In experiments on unstrained GaS (layered hexagonal, P63/mmc), the highest zone-centre phonon is 359 cm⁻¹ (Raman spectroscopy). Calculations on β-GaS [P63/mmc] (-2.25% biaxial strain in the (0001) plane, other dimensions held) with DFT (LDA) (remark: without LO-TO splitting) yield a highest Γ-point phonon frequency of 385 cm⁻¹.
Calculations on an isolated sheet of Br2Mn (+1.5% in-plane biaxial strain) with DFT-PBEsol yield an ionization energy of 5.85 eV.
With SevenNet-l3i5 (machine-learned potential), we obtain for orthorhombic NiRu2Si6 [No. 71] a V/N of 14.3 A^3/atom.
With DFT-PBE, we obtain for SnSi4 [R-3m] a cell length a of 4.029 Å, a cell length c of 49.59 Å, a ρ_calc of 3.302 g/cm3, an average nearest-neighbor distance of 2.411 Å, a shortest Sn–neighbor distance in the first coordination shell of 2.534 Å and a longest center-to-vertex distance in the Sn coordination polyhedron of 2.622 Å.